Relaxed structures from a DFT study of interstitial Si in ZrO2 (Pca21)

They can include metastable forms and reference structures, such as a clean host or a free molecule. Learned potentials proposed many of the starting structures, and made any amorphous part.

A periodic cell (O64SiZr32, charge -4), relaxed in DD-RSH-CAM with forces of up to 0.19 eV/Å left:
97
Lattice="10.5722 0 0 5.2861 -10.1442 0 5.2861 0 -10.1948" pbc="T T T"
Zr 16.115 -9.199 -10.151
Zr 15.972 -4.02 -10.17
Zr 10.676 -3.894 -10.161
Zr 8.039 -1.227 -10.179
Zr 13.423 -1.25 -10.185
Zr 18.553 -6.327 -10.123
Zr 13.282 -6.19 -10.113
O 14.636 -10.024 -8.911
O 19.95 -9.996 -8.936
O 11.913 -5.223 -8.854
O 9.325 -4.91 -8.888
O 6.698 -0.173 -8.943
O 17.323 -5.131 -8.832
O 14.491 -4.666 -8.771
O 12.016 -0.248 -8.836
O 11.212 -7.947 -8.437
O 5.981 -2.832 -8.373
O 8.626 -2.215 -8.382
O 8.554 -7.23 -8.295
O 11.226 -2.865 -8.343
O 13.873 -2.152 -8.296
O 13.771 -7.189 -8.241
O 16.483 -8.107 -7.953
Zr 13.036 -8.974 -7.708
Zr 18.286 -8.939 -7.597
Zr 10.364 -6.257 -7.641
Zr 15.567 -6.262 -7.635
Zr 12.999 -3.881 -7.566
Zr 7.743 -3.847 -7.588
Zr 5.076 -1.216 -7.642
Zr 10.391 -1.188 -7.594
O 9.1 -9.991 -6.377
O 14.369 -9.993 -6.388
O 9.072 -4.909 -6.356
O 6.46 -0.19 -6.39
O 6.421 -5.254 -6.327
O 11.676 -5.236 -6.328
O 14.326 -4.94 -6.274
O 11.753 -0.203 -6.298
O 12.482 -7.968 -6.056
O 9.787 -7.309 -5.917
O 7.173 -2.855 -5.796
O 12.461 -2.817 -5.812
O 4.542 -2.232 -5.824
O 9.798 -2.22 -5.839
O 7.248 -7.969 -5.693
O 15.054 -7.292 -5.669
Zr 10.766 -8.928 -5.171
Zr 16.031 -8.934 -5.075
Zr 8.086 -6.239 -5.073
Zr 5.395 -3.922 -5.062
Zr 8.081 -1.165 -5.061
Zr 13.372 -1.16 -5.072
Zr 13.238 -6.413 -4.96
Zr 10.73 -3.862 -5.037
O 14.724 -10.035 -3.88
O 11.613 -7.503 -3.943
O 12.102 -5.048 -3.857
O 9.404 -9.928 -3.85
O 6.743 -5.232 -3.789
O 9.37 -4.884 -3.835
O 6.714 -0.098 -3.827
O 12.069 -0.124 -3.778
O 14.688 -4.919 -3.746
O 8.708 -7.286 -3.296
O 5.977 -2.836 -3.274
O 11.293 -2.786 -3.306
O 3.381 -2.152 -3.304
O 8.619 -2.203 -3.284
O 6.011 -7.93 -3.229
O 13.909 -7.274 -3.081
Zr 10.489 -6.355 -2.619
Zr 5.118 -1.138 -2.554
Zr 7.8 -8.933 -2.508
Zr 5.106 -6.266 -2.478
Zr 7.753 -3.873 -2.51
Zr 13.108 -3.852 -2.511
Zr 10.404 -1.162 -2.528
Zr 12.865 -8.902 -2.372
O 10.945 -8.444 -1.951
O 11.859 -5.098 -1.413
O 9.067 -10.087 -1.267
O 14.436 -10.024 -1.326
O 6.436 -5.222 -1.252
O 9.048 -4.836 -1.277
O 1.177 -0.14 -1.268
O 3.827 -4.908 -1.216
O 6.606 -0.466 -1.237
O 4.533 -2.248 -0.755
O 7.252 -7.919 -0.726
O 4.61 -7.236 -0.674
O 1.881 -2.831 -0.735
O 9.824 -2.251 -0.733
O 7.203 -2.951 -0.643
O 12.867 -8.289 -0.364
Si 10.436 -6.806 -0.107
Zr 5.393 -8.959 -0.011

A periodic cell (O64SiZr32, charge -3, atomic moments summing to 0.7 μB), relaxed in r2SCAN with forces of up to 0.33 eV/Å left:
97
Lattice="10.5722 0 0 5.2861 -10.1442 0 5.2861 0 -10.1948" pbc="T T T"
Zr 16.029 -8.96 -10.156
Zr 13.366 -6.257 -10.176
Zr 8.131 -1.203 -10.188
Zr 13.343 -1.244 -10.153
Zr 18.836 -6.326 -10.065
O 10.203 -6.855 -9.587
O 17.249 -5.243 -8.983
O 14.678 -9.987 -8.9
O 12.059 -5.148 -8.921
O 14.639 -4.863 -8.926
O 9.265 -4.643 -8.894
O 6.751 -0.333 -8.941
O 12.062 -0.154 -8.862
O 19.999 -9.664 -8.801
O 13.866 -7.269 -8.37
O 11.34 -2.815 -8.391
O 16.485 -8.009 -8.281
O 6.009 -2.895 -8.315
O 8.65 -2.132 -8.262
O 13.982 -2.093 -8.334
O 8.256 -6.908 -7.975
Si 10.602 -8.564 -7.893
Zr 15.72 -6.237 -7.689
Zr 13.099 -3.83 -7.661
Zr 13.061 -9.06 -7.622
Zr 10.321 -6.143 -7.607
Zr 7.739 -3.866 -7.647
Zr 10.449 -1.167 -7.609
Zr 5.211 -1.123 -7.564
Zr 18.325 -8.856 -7.527
O 6.517 -5.263 -6.389
O 11.829 -5.206 -6.402
O 14.477 -4.853 -6.41
O 9.124 -10.029 -6.263
O 14.49 -9.952 -6.296
O 9.179 -4.807 -6.316
O 11.8 -0.152 -6.331
O 6.671 -0.44 -6.203
O 15.208 -7.23 -5.876
O 12.56 -8.017 -5.802
O 12.532 -2.87 -5.823
O 4.611 -2.207 -5.769
O 9.937 -2.171 -5.755
O 7.273 -7.997 -5.669
O 7.299 -2.959 -5.707
O 9.97 -7.109 -5.463
Zr 13.376 -6.247 -5.222
Zr 10.818 -8.989 -5.113
Zr 16.005 -8.945 -5.061
Zr 8.14 -6.246 -5.088
Zr 5.496 -3.883 -5.113
Zr 10.761 -3.907 -5.083
Zr 8.159 -1.204 -4.998
Zr 13.386 -1.21 -5.041
O 12.02 -5.266 -3.857
O 14.626 -4.856 -3.86
O 9.398 -9.94 -3.78
O 6.715 -5.269 -3.843
O 9.353 -4.846 -3.782
O 12.017 -0.197 -3.813
O 14.708 -9.966 -3.717
O 6.776 -0.159 -3.731
O 13.927 -7.283 -3.57
O 6.047 -7.942 -3.301
O 11.323 -2.895 -3.255
O 8.617 -7.219 -3.167
O 6.012 -2.887 -3.241
O 3.376 -2.181 -3.211
O 8.671 -2.222 -3.182
O 11.355 -7.966 -3.128
Zr 5.077 -6.256 -2.665
Zr 7.804 -8.98 -2.579
Zr 10.423 -6.274 -2.564
Zr 7.77 -3.93 -2.552
Zr 13.071 -3.922 -2.54
Zr 5.187 -1.154 -2.525
Zr 10.443 -1.222 -2.483
Zr 13.179 -8.826 -2.42
O 14.773 -7.648 -1.417
O 6.497 -5.305 -1.305
O 11.797 -5.256 -1.328
O 3.904 -4.953 -1.286
O 9.145 -4.893 -1.251
O 1.295 -0.234 -1.302
O 14.407 -10.107 -1.185
O 9.176 -9.946 -1.247
O 6.512 -0.187 -1.203
O 7.217 -7.942 -0.769
O 9.881 -7.243 -0.67
O 1.98 -2.915 -0.706
O 7.242 -2.909 -0.717
O 4.627 -2.214 -0.701
O 9.901 -2.222 -0.66
O 12.509 -7.97 -0.521
Zr 5.437 -8.832 -0.233
Zr 5.455 -3.947 -0.003
Zr 10.773 -3.935 -0.011
